LaIr4B4 (P42/n): theory against experiment

Lattice constant a: calculated: DFT-r2SCAN 7.718 Å | expt.: 7.672 Å (diffraction); 7.672 Å (NdCo4B4 type, X-ray diffraction)
Volume: calculated: DFT-r2SCAN 13.1 Å³/atom; DFT-PBE 13.25 Å³/atom; DFT-PBEsol 12.88 Å³/atom; MACE-MPA-0 (machine-learned potential) 13.27 Å³/atom | expt.: 12.99 Å³/atom (diffraction)
Lattice constant c: calculated: DFT-r2SCAN 3.959 Å | expt.: 3.974 Å (NdCo4B4 type, X-ray diffraction); 3.974 Å (diffraction)